DFT results

At the DFT (PBE) level, HfZr2TiS8 [P-42m] shows a volume per atom of 20 Å^3/atom.
At the r2SCAN meta-GGA level, La₄Y₂O₉ [R3] ((0001) in-plane biaxial strain of +1%) shows a volume per atom of 16 Å^3/atom.
According to DFT (PBE), WMn [Cmmm] has a volume per atom of 14 Å^3/atom.
Experimentally, TaCo2 (Fd-3m) has a volume of 12.59 Å³/atom (diffraction). At the SevenNet-0 (machine-learned potential) level, TaCo₂ [Fd3̄m] shows a volume per atom of 13 Å^3/atom.